Crystal  Space group  System  Functional  Remark  Result  lab value
monoclinic HfO2  P21/c  -  GGA-PBE  -  computed smallest valence-to-conduction band gap at the same k-point 4.021 eV  smallest direct gap 5.61 eV (monoclinic, powder, 300 K, diffuse reflectance)
VNb2GeSi5  I4mm, tetragonal  -  GGA-PBE  -  density of states within about 0.2 eV of the Fermi energy 0.351 states/eV per atom  -
Mg2ZnO3  Immm  -0.8% biaxial strain in the (010) plane  r²SCAN  -  computed smallest valence-to-conduction band gap at the same k-point 4.393 eV  -
ZrSi3O8  C2/m, monoclinic  -  GGA-PBEsol  doubtful: it includes the strain energy of another functional's geometry  formation energy per atom -2.78 eV atom⁻¹  -